Computed values

Q: What does r2SCAN+rVV10 give for AuNSSi in P21?
A: The volume is 15.3 Å³ per atom.

Q: What does r2SCAN meta-GGA give for Yb2MoN4 in P21/c?
A: The calculated band gap is 0.00 eV.

Q: What does G0W0 from HSE06 give for As14Cs10I2MoO3S in P1 (start: HSE06)?
A: The least direct gap by G0W0 from HSE06 is 2.50 eV and the excess of the least direct gap over the band gap by G0W0 from HSE06 is 0.08 eV.

As measured, N4Si3 (P63/m) has a volume of 10.39 Å³/atom (200 K, diffraction).
Q: What does r2SCAN meta-GGA give for spinel N4Si3?
A: The volume is 8.2 Å³ per atom.

Q: What does r2SCAN+U give for InO3Ti in P-1?
A: The bulk modulus is 187 GPa.

Task: estimate the r2SCAN meta-GGA result for TiFe2Ni4Zn2Al3 in P-3m1.
Answer: volume 12.1 Å³ per atom

Task: estimate the r2SCAN+rVV10 result for Ag2MnS8V3 in R3m.
Answer: largest atomic moment 3.45 μB, magnetisation 0.36 T, size of the spin polarisation at Fermi level 97 % and lead of parallel spins over the best other order 30 meV per magnetic atom

Q: What does r2SCAN meta-GGA give for Cu3Au-type Au3Pd?
A: The magnetic moment is 0.00 μB per atom.

Q: What does r2SCAN meta-GGA give for Co8Fe7Sb in Pm-3m?
A: The density is 8.53 g/cm³, the cohesive energy is 4.71 eV/atom and the states at Fermi level is 0.40 per eV per atom.

Task: estimate the r2SCAN meta-GGA result for an InSbV6(1 0 0) slab in Pm-3.
Answer: surface energy 1.87 J/m²

Task: estimate the r2SCAN+rVV10 result for a Cs2Te(2 1 1) slab in Fm-3m.
Answer: surface energy 0.27 J/m²

Q: What does r2SCAN meta-GGA give for Pa2Se3 in Pnma?
A: The largest atomic moment is 1.23 μB, the magnetisation is 0.00 T, the size of the spin polarisation at Fermi level is 0.00 % and the lead of parallel spins over the best other order is -20 meV per magnetic atom.

Task: estimate the r2SCAN meta-GGA result for HfO6Ti2 in C2/m.
Answer: volume 11.4 Å³ per atom

Task: estimate the r2SCAN meta-GGA result for BeI4Sr in I41/a.
Answer: shear modulus 10 GPa and Young's modulus 25 GPa

Q: What does r2SCAN+rVV10 give for an ordered FrNdMg0.5Cd0.5Po3(1 0 0) slab in Amm2?
A: The surface energy is 0.46 J/m².

Q: What does r2SCAN+rVV10 give for Bi2Cu2Se5 in P-3m1?
A: The magnetic moment is 0.00 μB per atom.